Simulation summary

LiCrS2 (space group C2/m), -1.6% biaxial strain in the (001) plane by DFT-PBEsol -> lattice constant a 5.727 Å, lattice constant b 3.387 Å, lattice constant c 6.018 Å, density 3.501 g/cm³, mean distance to the nearest neighbour 2.403 Å, shortest distance from S to its first shell of neighbours 2.363 Å; vs measured: unstrained LiCrS2 (ordered NiAs type, P-3m1): density 3.26 g/cm³ (X-ray density, X-ray diffraction)
trigonal CdHgSeTe (space group P3m1) by DFT-r2SCAN -> lattice constant a 4.508 Å, lattice constant c 7.368 Å, density 6.652 g/cm³, mean distance to the nearest neighbour 2.713 Å, shortest distance from Cd to its first shell of neighbours 2.657 Å, longest distance from Cd to its first shell of neighbours 2.804 Å
cotunnite (PbCl2), -0.8% uniaxial strain parallel to [100] by DFT-PBEsol -> lattice constant a 7.486 Å, lattice constant b 4.503 Å, lattice constant c 9.083 Å, density 6.033 g/cm³, mean distance to the nearest neighbour 2.851 Å, shortest distance from Cl to its first shell of neighbours 2.832 Å; vs measured: PbCl2 (Pnma): a = 7.605 Å (compiled crystal data, on the paper's own axes); unstrained PbCl2 (cotunnite, Pnma): density 5.85 g/cm³
RuCo (space group P2/m) by DFT-PBE -> lattice constant a 4.438 Å, lattice constant b 2.609 Å, lattice constant c 6.364 Å, density 10.82 g/cm³, mean distance to the nearest neighbour 2.542 Å, β of the conventional cell 90.29 °
cubic Ba3SiO (space group Pm-3m) by DFT-PBE -> lattice constant a 5.399 Å, density 4.812 g/cm³, mean distance to the nearest neighbour 2.923 Å
Au8S (space group F-43m) by DFT-r2SCAN -> lattice constant a 8.934 Å, density 14.98 g/cm³, mean distance to the nearest neighbour 2.602 Å, shortest distance from Au to its first shell of neighbours 2.232 Å, longest distance from Au to its first shell of neighbours 3.253 Å
triclinic HfZr3O8 (space group P1) by DFT-PBE -> lattice constant a 5.179 Å, lattice constant b 5.231 Å, lattice constant c 5.365 Å, density 6.723 g/cm³, mean distance to the nearest neighbour 2.091 Å
tetragonal Y3Si6N11 (space group P4bm), (001)-plane biaxial strain: -0.5% by DFT-PBEsol -> lattice constant a 9.840 Å, lattice constant c 4.856 Å, density 4.163 g/cm³, mean distance to the nearest neighbour 1.810 Å, shortest distance from Si to its first shell of neighbours 1.674 Å, longest distance from Si to its first shell of neighbours 1.751 Å